Calculated properties

Q: What does GFN1-xTB (tight binding) give for W4Se7Te (space group Cm) (remark: without LO-TO splitting)?
A: The highest optical phonon frequency at Γ is 308 cm^-1.

Q: What does DFT-LDA give for SnPbSTe (space group R3m) (fixed HgPbSTe cell)?
A: The mean distance to the closest neighbouring atom is 2.747 Å and the mean bond length between the Sn site and its 3 nearest neighbours is 2.623 Å.

Task: estimate the mBJ result for CCoTS (space group Fmm2).
Answer: maximum local spin moment 2.380 μ_B

As measured, GeSe (Pnma) has a volume of 22.91 Å³/atom (diffraction).
Q: What does WC give for cubic germanium monoselenide?
A: The mean atomic volume is 21.6 Å^3/atom.

Task: estimate the DFT-LDA result for In$_{2}$PSb (space group P3m1) (+1% biaxial strain parallel to (0001)).
Answer: mean atomic volume 29.5 Å^3/atom

Q: What does r2SCAN meta-GGA give for In4P2AsSb (space group P-4m2) (at 8 GPa) (remark: without LO-TO splitting)?
A: The highest optical phonon frequency at Γ is 347 cm^-1.

Q: What does GGA-PBE give for GaAlPSb (space group P3m1)?
A: The lowest zone-centre optic mode frequency (negative when imaginary) is 67.09 cm^-1.

Task: estimate the PET-OMAD-S+D3(BJ) (machine-learned potential) result for CuInBr4 (space group P2/m) (remark: without LO-TO splitting).
Answer: highest optical phonon frequency at Γ 206 cm^-1

Q: What does DFT-LDA give for B2 CuZr?
A: The average DOS within approximately ±0.2 eV of the Fermi level is 1.299 states/eV per atom.

Task: estimate the GGA-PBE result for Na2IrO3 (space group C2/m) (+1.5% uniaxial strain along [100]).
Answer: magnetic moment 0.17 μB per atom

Q: What does GGA-PBEsol give for GaAlAsSb (space group R3m) (-1.5% biaxial strain parallel to (0001))?
A: The lattice constant a is 4.109 Å, the length of lattice vector c is 20.64 Å, the calculated density is 4.843 g/cc, the mean distance to the closest neighbouring atom is 2.493 Å, the shortest bond length from Al to its first coordination sphere is 2.492 Å and the maximum first-shell Al–neighbour separation r$_{max}$ is 2.667 Å.

Task: estimate the MACE-MPA-0 (machine-learned potential) result for Co$_{2}$PtSi$_{6}$ (space group Immm).
Answer: lowest zone-centre optic mode frequency (negative when imaginary) 83.73 cm^-1

Q: What does DFT-LDA give for a 2D slab of nickel monoxide (under an in-plane biaxial strain of -1%)?
A: The average DOS within approximately ±0.2 eV of the Fermi level is 1.047 states/eV per atom, the spin polarisation of the electronic states near the Fermi level is -21.13 % and the maximum local spin moment is 0.607 μ_B.

Measurements on PbTiO3 (P4mm) find a density of 7.9 g/cm³ (single crystal).
Task: estimate the GGA-PBEsol result for cubic perovskite lead titanium oxide (Pmmm prior to relaxation) (remark: doubtful).
Answer: calculated density 8.345 g/cc

In experiments on unstrained LiC (Immm), the highest zone-centre phonon is 1872 cm⁻¹ (powder, Raman at room temperature).
Task: estimate the MACE-MPA-0 (machine-learned potential) result for LiC (space group Immm) (+4.5% biaxial strain parallel to (001)) (remark: without LO-TO splitting).
Answer: highest optical phonon frequency at Γ 1763 cm^-1

Task: estimate the rigid-ion Morse (force field) result for LiNbO3-type magnesium metasilicate (-2.4% biaxial strain parallel to (0001)).
Answer: E$_{strain}$ 18.17 meV/atom and ⟨σ$_{∥}$⟩ (tension positive) -14.10 GPa

Task: estimate the DFT-LDA result for IrNiGeSi (space group Pmc2$_{1}$).
Answer: average DOS within approximately ±0.2 eV of the Fermi level 0.322 states/eV per atom

Q: What does optB88-vdW give for BaCaTi$_{2}$O$_{6}$ (space group Fm$\bar{3}$m) (-1.5% biaxial strain parallel to (111)) (remark: doubtful: the result may have an error that comes from the set-up or the analysis)?
A: The m$_{e}$* is 0.55 m_0.

Task: estimate the GGA-PBEsol result for SrCaSi (space group Pnma) (under biaxial strain of +2% in the (001) plane, other dimensions fixed).
Answer: direction-averaged hole mass m$_{h}$ (harmonic mean) 0.447 m_0, E$_{strain}$ 5.747 meV/atom and ⟨σ$_{∥}$⟩ (tension positive) 1.567 GPa

Q: What does GGA-PBEsol give for GeSi$_{2}$O$_{6}$ (space group C222) (+3% uniaxial strain parallel to [001])?
A: The maximum first-shell O–neighbour separation r$_{max}$ is 1.736 Å and the average Poisson strain is -1.299 %.

Task: estimate the GGA-PBEsol result for 6H-carborundum (under biaxial strain of +2% in the (0001) plane, other dimensions fixed).
Answer: mean distance to the closest neighbouring atom 1.900 Å, shortest bond length from C to its first coordination sphere 1.898 Å and maximum first-shell C–neighbour separation r$_{max}$ 1.918 Å

Q: What does GGA-PBE give for BaHfInSn$_{2}$ (space group Cmmm)?
A: The formation energy is -0.23 eV/atom.

Q: What does LAK give for GaGe$_{2}$SbTe$_{5}$ (space group P3m1) (+1.5% biaxial strain parallel to (0001))?
A: The theoretical E$_{gap}$ is 0.00 eV.

Task: estimate the PBE+D3(BJ) result for VMoSSe3 (space group P3m1) ((0001) biaxial strain, ε = -2%).
Answer: average DOS within approximately ±0.2 eV of the Fermi level 0.342 states/eV per atom, spin polarisation of the electronic states near the Fermi level -29.63 %, maximum local spin moment 0.709 μ_B, E$_{strain}$ 10.19 meV/atom and ⟨σ$_{∥}$⟩ (tension positive) -4.453 GPa

Task: estimate the r2SCAN meta-GGA result for TiSn2GeO8 (space group Cmm2) (on the lattice of HfSn2GeO8).
Answer: m$_{e}$* 0.97 m_0

Measurements on unstrained SiO2 (P42/mnm) find a highest zone-centre phonon of 966.2 cm⁻¹ (Raman).
Q: What does PET-OMAD-S+D3(BJ) (machine-learned potential) give for β-cristobalite silicon dioxide (space group Fd$\bar{3}$m) (-1% biaxial strain parallel to (111)) (remark: without LO-TO splitting)?
A: The highest optical phonon frequency at Γ is 1213 cm^-1.

Q: What does r2SCAN+D3(BJ)-ATM give for VW$_{2}$NbS$_{8}$ (space group Pmm2) (-1.6% biaxial strain parallel to (010))?
A: The theoretical E$_{gap}$ is 0.00 eV.

Q: What does GGA-PBEsol give for NbCo (space group Pm-3m) (+1% uniaxial strain along [111], other dimensions held)?
A: The mean distance to the closest neighbouring atom is 2.631 Å, the shortest bond length from Nb to its first coordination sphere is 2.631 Å and the maximum first-shell Nb–neighbour separation r$_{max}$ is 2.654 Å.

Task: estimate the GGA-PBE result for Ga$_{4}$PAsSb$_{2}$ (space group Cm) (-1% biaxial strain parallel to (001)).
Answer: E$_{strain}$ 1.940 meV/atom and ⟨σ$_{∥}$⟩ (tension positive) -1.102 GPa

Q: What does rVV10 give for beryllium (space group P4$_{2}$/mnm)?
A: The average DOS within approximately ±0.2 eV of the Fermi level is 0.090 states/eV per atom and the energy relative to bcc is -44.12 meV/atom.

Q: What does GGA-PBEsol give for Cs$_{2}$ClBr (space group P4/mmm) (+3.6% biaxial strain parallel to (001)) (remark: without LO-TO splitting)?
A: The highest optical phonon frequency at Γ is 113 cm^-1.

Q: What does LAK give for InBN$_{2}$ (space group P3m1)?
A: The m$_{e}$* is 0.22 m_0.